Simulation summary

compound & symmetry & functional & result & experiment \\
\hline
tetragonal Ag2 K1 P1 S4 & No. 121 & r²SCAN-L & energy of formation -0.6 eV per atom & - \\
tetragonal Cs2 Pd1 Se8 & No. 142 & RPBE & volume 42 Å³ per atom & - \\
Y3Sc2Al3O12 garnet & - & revPBE+D3 & lattice constant a 12.337 Å & a = 12.324 Å \\
monoclinic Li2 Se4 Sn1 Zn1 & No. 7 & r²SCAN+D3 & volume 24 Å³ per atom & volume = 24.45 Å³/atom (296 K, diffraction) \\
trigonal Te & P3121 & r²SCANh & calculated band gap 1.1 eV & band gap = 0.32 eV (trigonal, quoted from earlier literature) \\
orthorhombic SrPbO3 & Pnma & MS2 & lattice constant a 6.034 Å; lattice constant b 8.353 Å; lattice constant c 5.875 Å & a = 5.954 Å (powder, diffraction, on the paper's own axes) \\
orthorhombic EuF3 & - & r²SCAN0 & lattice constant a 6.618 Å; lattice constant b 6.989 Å; lattice constant c 4.354 Å & a = 6.623, b = 7.018, c = 4.396 Å (293 K, X-ray diffraction, on the paper's own axes) \\
CaFe2O4-type SrIn2O4 & - & B3LYP & volume 14 Å³ per atom & volume = 13.10 Å³/atom (diffraction) \\
Mn2Al3Si3O11(OH)3 & P21/m & HSEsol & volume 9 Å³ per atom & volume = 9.33 Å³/atom (diffraction) \\
NaCrSi2O6 pyroxene & - & LDA & isotropic shear modulus 73.9 GPa; isotropic Young's modulus 186 GPa; isotropic Poisson's ratio 0.261; elastic constant C11 235 GPa; elastic constant C12 99.0 GPa; elastic constant C13 67.3 GPa & - \\
HfRh & Pm-3m & PBEsol & energy of formation -0.8 eV per atom & formation enthalpy = -191.6 kJ/mol, or -0.9929 eV/atom (experimental value quoted from Topor and Kleppa) \\
wurtzite CdS & P63mc & BLYP & static permittivity 11 & static permittivity = 10 \\